Calculated properties

formula	space group	system	theory	calculated band gap [eV]	experiment
GaSb	-	(100) film, about 11 Å thick	LDA	0.0	-
Al₅GaP₂As₃Sb	Cm, No. 8	-	GW (G₀W₀@PBE)	1.6	-
InAlN₂(110) surface	I4̄2d, No. 122	thickness t = 8.2 Å	HSE06	2.1	Al0.5In0.5N (alloy, wurtzite, P63mc): optical gap 2.56 eV (film, sputtered on sapphire, degenerate n-type 10^20-10^21 cm-3, Burstein-Moss shifted)
ScNbGa₂Sb₂	Pm, No. 6	-	r²SCAN	0.0	-
Li2TaNbO6	R3	-	PBE0@PBE	6.2	-
calcium chloride (CaCl₂)	-	(111)-oriented slab, roughly 8 angstroms thick	PBEsol	5.2	-
monoclinic lithium metazirconate(010) surface	-	thickness t = 4.5 Å	HSE06@PBE	3.6	bulk Li2ZrO3 (C2/c): smallest direct gap 5.5 eV (powder, UV-vis diffuse reflectance)
Hf4AgZnAl6	C2/m	-	PBEsol	0.0	-
In3Ga2AlP6	Pm	-	HSE06@PBE	1.7	-
SrPd₂BiP	Fmm2, No. 42	-	PBEsol	0.0	-
InGaAlAs₃	P3m1, No. 156	-	HSE06@PBE	0.9	-
Ba₂OS(112̄0) surface	P3m1, No. 156	thickness t = 4.6 Å	HSE06@PBE	3.0	-
HfSeTe	P3m1, No. 156	free-standing 2D crystal, 5 layers thick	LDA	0.0	-
zinc-blende GaP	F-43m	-	HSE06@PBE	2.3	band gap 2.35 eV (sphalerite, 298 K)
marcasite-type OsP2	Pnnm	(010) surface, 14.7 Å film	HSE06	1.2	bulk OsP2 (Pnnm): optical gap 1.2 eV (ceramic, 298 K, approximate, sintered sample, diffuse reflectance)
calcium fluoride (CaF₂)	-	(111)-oriented slab, ~13 Å thick, outermost F replaced by Cl	PBE	5.5	-
In₃PAsSb(112̄0) surface	P3m1, No. 156	thickness t = 6.5 Å	MS2	0.4	-
ferroelectric LN	R3c, No. 161	-	HSE03	4.7	band gap 4.2 eV (trigonal, single crystal)
W₂MoSi₆(001) surface	C222, No. 21	thickness t = 19.8 Å	revPBE	0.0	-
CuCoAl₂(110) surface	P4/mmm, No. 123	thickness t = 8.0 Å	RPBE	0.0	-
ZrTiSi4	P2/c	(001) surface, 6.4 Å film	PBEsol	0.0	-
InGaPAs(112̄0) surface	P3m1, No. 156	thickness t = 4.1 Å	r²SCAN+D3(BJ)	2.2	-
InBP₂(112̄0) surface	R3m, No. 160	thickness t = 5.4 Å	PBEsol	0.2	-
lithium hydroxide (LiOH)	P4/nmm, No. 129	-	LDA	4.2	-
manganese bismuth (MnBi)	P6₃/mmc, No. 194	-	PBE	0.0	band gap 0 eV (low-temperature phase, NiAs type, metallic, no gap)
MgCdO2	P4/mmm	-	r²SCAN	1.0	-
galena (lead(II) sulfide)	Fm3̄m, No. 225	-	B3PW91	1.4	band gap 0.42 eV (NaCl type, 300 K, direct)
ferroelectric sodium nitrite(010) surface	-	thickness t = 5.5 Å	HSE06@PBE	4.5	bulk NaNO2 (Imm2): optical gap 3.14 eV (293.15 K, optical absorption edge)
PtPdCo₂Si₄	Pm, No. 6	-	PBE	0.0	-
HfZr₂Ni₃Sn₃	Imm2, No. 44	-	GW (G₀W₀@PBE)	0.8	-
Zr₆FeTeS	P6̄, No. 174	-	r²SCAN	0.0	-
lead(II) selenide (PbSe)	Cmcm, No. 63	-	PBE0@PBE	1.7	PbSe (Fm-3m): band gap 0.27 eV (approximate)